Simulation summary

When the (0001) surface of NpCl3 (space group P63/m) (4.2 Å film) is calculated with MACE-MPA-0 (machine-learned potential), the E_surf is 0.00 J/m2.
When Ta(Sr) in intermetallic Sr2Pd3 (space group C2/c, No. 15) (1 of 12 replaced) is calculated with HSE06, the N(E) within ~0.4 eV of EF is 0.320 states/eV per atom.
We ran HSE06 on Ga2AlBAs4 (space group Cm, No. 8) and found that its theoretical largest gap near EF is 1.216 eV and its theoretical occupied-unoccupied gap is 1.216 eV.
When Ta(Ti) in intermetallic TiPtCu4 (space group F-43m, No. 216) (1 of 4 replaced) is calculated with rev-vdW-DF2, the N(E) within ~0.4 eV of EF is 0.480 states/eV per atom.
When a Nb3CN2(010) slab (space group P21, No. 4) (15.6 Å thick film) is calculated with TASK, the N(E) within ~0.2 eV of EF is 0.333 states/eV per atom.
We ran mBEEF on the (010) surface of CoAsS (space group Pmn21) (18.1 Å film) and found that its vacuum work function is 4.73 eV.
We ran PBEsol on V(Si)[0] (next to 3 Zn) in lanthanum gold zinc silicide (La2AuZnSi2) (space group P-6m2, No. 187) (24-site supercell, all Δμ = 0 relative to the elemental phases) and found that its defect formation enthalpy ΔHf is 2.46 eV.
When stannite Cu2HgSnTe4 is calculated with mBEEF, the theoretical occupied-unoccupied gap is 0.000 eV.
When nickel silicide (Ni5Si2) (space group P2/m, No. 10) is calculated with r2SCAN-L, the N(E) within ~0.4 eV of EF is 0.607 states/eV per atom.
We ran PBEsol on Hf3TiAs4 (space group P3m1) and found that its cell volume per atom is 18.7 Å³ per atom.
When Ta3Si5C8 (space group P3m1, No. 156) is calculated with PBEsol, the N(E) within ~0.4 eV of EF is 0.312 states/eV per atom.
We ran PBEsol on intermetallic ScHfCoZn (space group P4mm, No. 99) and found that its theoretical bandgap energy is 0.00 eV.
We ran vdW-DF-C09 on Mn(Al) in CaF2-type platinum dialuminide (1 of 16 replaced) (remark: doubtful: it includes the strain energy of another functional's geometry) and found that its energy of substitution is 1.71 eV.
When zinc metavanadate (space group C2, No. 5) is calculated with PBEsol, the average distance between V and its 2 nearest neighbours is 1.660 Å.
When potassium rubidium bromide (K5RbBr6) (space group Cm, No. 8) is calculated with PBEsol, the bulk modulus B0 is 15 GPa.
When a sheet of Bi2SSe2 (space group R3m) (1 layer) is calculated with rVV10, the cleavage energy is 0.40 J/m2.
We ran HSE06 on Sb substituting for As in Sc2PAs (space group P4/mmm) (1 in 8) (remark: doubtful: it includes the strain energy of another functional's geometry) and found that its energy of substitution is 1.49 eV.
We ran r2SCAN+SOC on Ba(Ta) in tantalum diboride (space group P-3m1, No. 164) (1 of 18 replaced) and found that its energy of substitution is 7.56 eV.
When manganese bismuth oxide (MnBiO4) (space group I41/amd, No. 141) is calculated with PBEsol, the cell volume per atom is 13.8 Å³ per atom.
We ran LDA on an intermetallic IrPtNi2Al4(100) slab (space group I4mm, No. 107) (10.1 Å thick film) and found that its vacuum work function is 5.07 eV.
When v(V)[0] in intermetallic V2Mo2Al3 (space group R-3m, No. 166) (28-site supercell) is calculated with HSE06, the N(E) within ~0.4 eV of EF is 0.384 states/eV per atom.
When In(B) in Ga3BP4 (space group Amm2, No. 38) (1 of 4 replaced) is calculated with DD-r2SCANH, the theoretical largest gap near EF is 1.912 eV and the theoretical occupied-unoccupied gap is 1.912 eV.
When the (100) surface of barium zinc aluminum silicide (BaZnAlSi2) (space group I-4m2, No. 119) (8.9 Å thick film) is calculated with PBEsol, the N(E) within ~0.2 eV of EF is 0.337 states/eV per atom.
We ran optPBE-vdW on wurtzite-stannite Cu2CdGeS4 (space group Pmn21) and found that its theoretical largest gap near EF is 0.509 eV and its theoretical occupied-unoccupied gap is 0.509 eV. Experimentally, it has a band gap of 2.05 eV (orthorhombic wurtzite-like, quoted from earlier experiment).
When a 2D sheet of niobium tin sulfide (NbSn2S6) (space group C2/m, No. 12) (1-layer) is calculated with r2SCAN+D3(BJ), the ΔHf is -0.68 eV atom⁻¹.
We ran HSE06 on Ag(In) in intermetallic La3RuIn (space group R3c, No. 161) (1 of 6 replaced) and found that its N(E) within ~0.4 eV of EF is 0.596 states/eV per atom.
We ran r2SCAN+D3(BJ) on VTe5 (space group Cmcm) and found that its ΔHf is -0.18 eV atom⁻¹.
We ran r2SCAN+D3(BJ) on As(S) in In4Se3S (space group P63mc, No. 186) (1 of 6 replaced) and found that its a-axis lattice constant is 4.008 Å, its length of lattice vector c is 33.18 Å, its average of the 3 shortest interatomic distances from the doping site is 2.591 Å and its ΔV_atom/V_atom is 0.165 %.
When RuPS (space group P21/c, No. 14) is calculated with PBEsol, the cell volume per atom is 14.7 Å³ per atom.
When CoI2O6 (space group P21, No. 4) is calculated with HSE06, the max. atomic spin moment ms is 2.711 μ_B.
We ran PBEsol on intermetallic Sc2ZrIn (space group I4/mmm, No. 139) and found that its bulk modulus B0 is 78 GPa.
We ran r2SCAN+rVV10 on V(P)[0] (next to 4 Co and 2 Ni) in cobalt nickel phosphide (Co3NiP4) (space group Pm, No. 6) (32-site supercell, all Δμ = 0 relative to the elemental phases) and found that its defect formation enthalpy ΔHf is 0.75 eV.